GeV₄S₈ (#119) by HSE -> calculated electronic band gap 1.0 eV; vs measured: GeV4S8 (F-43m): band gap 0.3 eV (single crystal, dc resistivity)
RbPmSe₂ (#166) by HSE (remark: 4f levels left out) -> calculated electronic band gap 2.6 eV
Sr₂NbVO₆ (#12) by HSE -> calculated electronic band gap 2.0 eV
TlPbBiS₃ (#11) by HSE -> calculated electronic band gap 1.0 eV
C₁₆H₁₀ClN₃O₂Zn (#11) by HSE -> calculated electronic band gap 3.4 eV
Rb3Mg2USe6 (C2/m) by HSE -> calculated electronic band gap 2.3 eV
Hf₆RuIr₅ (#10) by r²SCAN -> calculated electronic band gap 0.0 eV
Ba₂VN₃ (#64) by HSE -> calculated electronic band gap 2.4 eV